Simulation summary

optB88-vdW run on aluminum oxychloride (AlOCl) in Pmmn, orthorhombic finished: volume = 15.0 Å3/atom; vs expt.: volume = 16.71 Å³/atom (diffraction)